Sn$_3$Ca$_2$SrTe$_6$ [C2/m, No. 12] was studied in r2SCAN+rVV10, where its atomic volume equals 33.2 A^3/atom.
C22H36CdN6O10S4 [P-1] was studied in r2SCAN+rVV10, where its atomic volume equals 9.2 A^3/atom.
Tl$_2$Se [P$\bar{3}$m1, No. 164] was studied in r2SCAN+rVV10, where its atomic volume equals 31.5 A^3/atom.
orthorhombic EuI$_2$ [Pbca, No. 61] was studied in r2SCAN+rVV10, where its atomic volume equals 39.6 A^3/atom. Experimentally, EuI2 (Pnma) has a volume of 41.82 Å³/atom (293 K, diffraction).
Within DFT-r2SCAN, IrLaCa$_2$Sr [P4/mmm, No. 123] is found to have an atomic volume of 37.0 A^3/atom.
Within DFT-r2SCAN, Pt$_2$Pd$_4$Mg [C2/m, No. 12] is found to have an atomic volume of 15.1 A^3/atom.
PdMoNb$_{14}$ [P4/mmm, No. 123] was studied in DFT-r2SCAN, where its atomic volume equals 17.6 A^3/atom.
Within DFT-r2SCAN, CdOsK$_2$H$_6$ [P$\bar{3}$m1, No. 164] is found to have an atomic volume of 15.7 A^3/atom.
Within DFT-r2SCAN, MnAs$_4$ [C2/m, No. 12] is found to have an atomic volume of 21.3 A^3/atom.
Ba2MgAlSi2 [Ibam] was studied in DFT-r2SCAN, where its atomic volume equals 27.1 A^3/atom.
Within r2SCAN+rVV10, Bi$_3$SnAu$_4$Ba$_2$ [P$\bar{4}$m2, No. 115] is found to have an atomic volume of 27.9 A^3/atom.
Within DFT-r2SCAN, PtCa$_3$Ge$_3$ [C2/m, No. 12] is found to have an atomic volume of 22.5 A^3/atom.
AlCoFe$_2$ [P4mm, No. 99] was studied in DFT-r2SCAN, where its atomic volume equals 11.8 A^3/atom.
Within r2SCAN+rVV10, C$_9$H$_{11}$ClCu$_2$O$_{10}$ [Cmcm, No. 63] is found to have an atomic volume of 11.3 A^3/atom.
Pa$_6$MnBr$_{15}$ [Im$\bar{3}$m, No. 229] was studied in r2SCAN+U+rVV10, where its atomic volume equals 32.3 A^3/atom.
RuCuLa$_2$O$_6$ [P$\bar{1}$, No. 2] was studied in r2SCAN+U, where its atomic volume equals 12.5 A^3/atom.